Simulation summary

HfZrPtSe₆ in No. 156 was studied in DFT-PBE (remark: doubtful: it includes the strain energy of another functional's geometry), where its enthalpy of formation equals -1.03 eV per atom.

Within DFT-PBEsol, InScZnO₄ in No. 160 (uniaxial strain ∥ [11̄00]: +3%, transverse dimensions constant) is found to have an avg. NN distance r_NN of 2.046 Å, a shortest Zn–X distance (X in the first shell) of 1.981 Å and a distance from Zn to its farthest first-shell neighbor of 2.069 Å.

Within DFT-r2SCAN, PbSiGe2 in P3m1 (-0.75% biaxial strain in the (0001) plane) is found to have an electronic DOS g(E_F) of 0.201 states/eV per atom.

Ir₂PtNiSi₄ in No. 6 (-3% biaxial strain parallel to (001)) was studied in PET-OMat-S (machine-learned potential), where its average volume per atom equals 13.9 A^3/atom.

Within DFT-PBEsol, LiInTe₂ in No. 156 is found to have an average volume per atom of 32.0 A^3/atom.

TiGeSiO₆ in No. 3 (uniaxial strain ∥ [010]: -3%, transverse dimensions constant) was studied in GLLB-SC (remark: doubtful), where its orientationally averaged effective hole mass (harmonic average) equals 3.679 m₀.

Within DFT-PBEsol, PtNi3GeSi3 in Pm (-3% uniaxial strain along [100]) is found to have a DOS near E_F (about ±0.2 eV) of 0.320 states/eV per atom and a uniaxial normal stress (compression negative) of -5.662 GPa.

Within DFT-PBE, EuCd₂As₂ in No. 164 is found to have a magnetization M of 1.39 μB per atom. Experiment gives EuCd2As2 (P-3m1) a saturation moment per atom of 1.42 μB (trigonal layered, in a saturating field, 2 K, SQUID magnetisation).

CaOsO3 in I4/mcm was studied in DFT-r2SCAN, where its DOS near E_F (about ±0.2 eV) equals 0.519 states/eV per atom.

NbWMo₂S₈ in No. 187 (at 1 GPa) was studied in GFN1-xTB (tight binding), where its computed bandgap equals 0.00 eV.

WCoGe in No. 151 was studied in DFT (LDA), where its computed bandgap equals 0.00 eV.

CdZn₂HgSe₂Te₂ in No. 35 was studied in SevenNet-0+D3(BJ) (machine-learned potential) (remark: without LO-TO splitting), where its highest Γ-point phonon frequency equals 183 1/cm.

Within GFN1-xTB (tight binding), 8H-SiC (+1% strain applied along the [11̄00] axis) is found to have an energy difference ΔE with respect to the unstrained lattice of 1.231 meV/atom and a uniaxial normal stress (compression negative) of 3.489 GPa.

ZrPtAs2Cl2 in P2/m was studied in DFT-PBE, where its average volume per atom equals 22.8 A^3/atom.

HfZrV₄N₆ in No. 12 was studied in PET-OMat-S (machine-learned potential), where its lowest zone-center optical phonon frequency (negative if imaginary) equals -120.4 1/cm.

alpha-LiH₂N (-4.5% biaxial strain parallel to (110)) was studied in DFT-r2SCAN, where its average volume per atom equals 7.3 A^3/atom. Experimentally, unstrained LiH2N (I-4) has a volume of 8.15 Å³/atom (diffraction).

Ge3C in P-4m2 (+1.2% shear strain between [100] and [001]) was studied in PET-OMat-S (machine-learned potential), where its energy difference ΔE with respect to the unstrained lattice equals 0.519 meV/atom and its τ_shear equals 0.834 GPa.

Ga₂InN₃ in No. 186 was studied in PET-OMat-S (machine-learned potential), where its enthalpy of formation equals -0.27 eV per atom.

Within DFT-PBE, PtSi₂C₂Sn in No. 44 is found to have a D_calc of 7.586 g/cm^3, an avg. NN distance r_NN of 2.009 Å, a lattice parameter a of 3.069 Å, a lattice constant b of 3.230 Å, a lattice parameter c of 17.40 Å and an average distance from the Pt site to its 2 nearest neighbors of 2.381 Å.

PbGe₃ in No. 12 was studied in DFT-PBE, where its computed bandgap equals 0.00 eV.

Within DFT-r2SCAN, Pt3NiGeSi3 in Pm (-0.8% biaxial strain in the (001) plane) is found to have a DOS near E_F (about ±0.2 eV) of 0.285 states/eV per atom.

Within DFT-PBEsol, K₄HF₃ in No. 123 is found to have an orientationally averaged effective hole mass (harmonic average) of 1.465 m₀, a G_H of 16.28 GPa, a Hill-averaged Young's modulus of 40.80 GPa, an elastic stiffness constant C11 of 48.53 GPa and an elastic stiffness constant C12 of 22.98 GPa.

Within DFT-PBEsol, ordered Cd₀.₇₅Zn₀.₂₅Se in No. 8 (+2% equibiaxial strain in (010), other strain components zero) is found to have an orientationally averaged effective hole mass (harmonic average) of 0.148 m₀ and an average in-plane stress (σ_xx + σ_yy)/2 (tensile > 0) of 2.276 GPa.

HgIn in R-3m (+2.4% biaxial strain in the (0001) plane) was studied in DFT-PBEsol, where its lowest zone-center optical phonon frequency (negative if imaginary) equals 67.33 1/cm.

cubic perovskite CsCdBr₃ (same cell size and shape as CsGeBr₃) was studied in LDA (VWN), where its average electron effective mass equals 0.12 m₀.

HgS in No. 186 (+2.25% biaxial strain parallel to (0001)) was studied in WC (remark: without LO-TO splitting), where its highest Γ-point phonon frequency equals 284 1/cm. In the lab, unstrained HgS (P3121) shows a highest zone-centre phonon of 342 cm⁻¹ (Raman and infrared spectroscopy).

Within GFN1-xTB (tight binding), Ge₅Si in No. 10 is found to have a lowest zone-center optical phonon frequency (negative if imaginary) of 50.70 1/cm.

Within PET-OMat-S (machine-learned potential), Ba₂YNbO₆ in No. 225 is found to have an average volume per atom of 15.6 A^3/atom. In the lab, Ba2YNbO6 (Fm-3m) shows a volume of 14.99 Å³/atom (diffraction).

Au₂HgSiTe₄ in No. 121 was studied in DFT (LDA), where its enthalpy of formation equals 0.14 eV per atom.

Within MACE-MPA-0+D3(BJ) (machine-learned potential), LaGaAl₂O₆ in No. 146 is found to have an enthalpy of formation of -2.97 eV per atom.

Within DFT-PBE, EuSrO₂ in No. 10 (+2.4% strain applied along the [001] axis) is found to have a lattice parameter a of 6.268 Å, a lattice constant b of 3.603 Å, a lattice parameter c of 9.094 Å, a D_calc of 6.587 g/cm^3, an avg. NN distance r_NN of 2.556 Å and a shortest O–X distance (X in the first shell) of 2.540 Å.

Cd3ZnS4 in Pm (on the lattice of Cd3ZnSe4) was studied in DFT-PBEsol, where its computed minimum direct band gap equals 0.853 eV.